Simulation summary

compound & symmetry & system & method & remark & result & experiment \\
\hline
WAl₁₂ & Im3̄ & neutral Al self-interstitial, 26-atom cell & PBE & - & mean density of states in a window of roughly ±0.4 eV centred on EF 0.302 states/eV per atom & - \\
beta-gallia(100) surface & C2/m & 17.9 Å film & PBE & doubtful: it includes the strain energy of another functional's geometry & γ_surf 0.49 J/m² & - \\
Sn₂GeSi & P3m1 & neutral vacancy on the Ge sublattice (next to 4 Si), 32-atom cell, from the pure elements & PBEsol & - & formation enthalpy 1.51 eV & - \\
BaHfAl₄ & R3m & neutral Al on the Hf site, under +1% of biaxial strain in the (111) plane, 24-atom cell & PBEsol & - & mean density of states in a window of roughly ±0.4 eV centred on EF 0.546 states/eV per atom & - \\
WMoO6 & Pmc21 & sheet, 1 layer & rev-vdW-DF2 & doubtful & EA 7.84 eV & - \\
GeSiO₄ & Cmmm & N-for-O substitution (next to 2 Ge and 1 Si), 1 in 16 & LDA & - & cell spin magnetic moment 1 Bohr magnetons; highest spin magnetic moment among all atomic sites 0.721 Bohr magnetons & - \\
Cd₃Ag₅Zn₈ & Pm3̄m & - & PET-OMat-S (machine-learned potential) & - & average volume per atom 16.9 Å³/atom & - \\
Ni₃Pd & - & (111) surface slab, about 8 Å thick, with Cu for the outermost Ni & PBEsol & doubtful & net magnetization 0.26 Bohr magnetons per atom & - \\
Ca₂ZnP₂ & I4/mmm & Na-for-Ca substitution, 1 in 10 & SevenNet-0 (machine-learned potential) & - & substitution energy E_sub 2.05 eV & - \\
Na₆CdBr₈ & Fm3̄m & - & PBEsol & - & heat of formation -1.54 eV/atom & - \\
face-centered cubic gold(111) surface & - & 21.2 Å film & r2SCAN & doubtful: it includes the strain energy of another functional's geometry & γ_surf 0.78 J/m² & Au (Fm-3m): mean surface energy = 1.4 J/m² (solid-vapor) \\
zinc germanium nitride & R3m & neutral N self-interstitial, 28-atom cell & PBEsol & - & max. displacement of host atoms 0.642 Å & - \\
FeSi-type ruthenium monosilicide & P2₁3 & neutral Si on the Ru site, 32-atom cell, Si-rich & SevenNet-0 (machine-learned potential) & - & formation enthalpy 0.12 eV & - \\
zinc-blende GaBi & F-43m & - & r2SCAN & - & a-axis length 6.353 Å & - \\
HfSnS₂Se₂ & Pm & 2D sheet, 1 layer & optB88-vdW & doubtful: it includes the strain energy of another functional's geometry & heat of formation -0.85 eV/atom & - \\
Mo4SSe5Te2 & Pm & neutral Se-on-Te antisite (site 2 of 2), 24-atom cell, from the pure elements & MACE-MPA-0+D3(BJ) (machine-learned potential) & - & formation enthalpy -0.78 eV & - \\
TaWS4 & P-6m2 & Bi substituting for Ta, 1 in 4 & rev-vdW-DF2 & - & mean density of states in a window of roughly ±0.4 eV centred on EF 0.257 states/eV per atom & - \\
RuPtO₄ & Cmmm & - & PBE & - & mean density of states in a window of roughly ±0.2 eV centred on EF 0.577 states/eV per atom; spin polarization ratio near the Fermi energy 26.66 %; highest spin magnetic moment among all atomic sites 0.334 Bohr magnetons & - \\
Si3Ge3N8 & R3 & neutral H interstitial, 28-atom cell & PBE & - & calculated largest Eg near the Fermi energy 3.050 eV; calculated gap between the highest occupied and lowest unoccupied levels 0.000 eV & - \\
TaW & Cmmm & (100) surface, 4.8 Å film & PBE & doubtful & mean density of states in a window of roughly ±0.2 eV centred on EF 1.300 states/eV per atom & - \\
Ga₅PAs₄ & R3m & - & PBEsol & - & calculated largest Eg near the Fermi energy 0.621 eV; calculated gap between the highest occupied and lowest unoccupied levels 0.621 eV & Ga5PAs4 (alloy, F-43m): band gap = 1.62 eV (300 K) \\
MgLiP(101̄0) surface & P6̄2m & 11.3 Å film & HSE06@PBE & - & calculated minimum direct energy gap 1.530 eV & - \\
indium sulphide & R3̄c & - & WC & doubtful: the k-points may have missed a band edge, or a crossing of bands & calculated gap between the highest occupied and lowest unoccupied levels 0.181 eV & - \\
NbWSSe₃ & P3m1 & As-for-Se substitution (site 3 of 6), 16.7% As & r2SCAN+rVV10 & - & a-axis length 3.358 Å; c 25.49 Å; average bond length at the dopant site (3 nearest neighbors) 2.526 Å; lattice volume change on a per-atom basis -0.245 % & - \\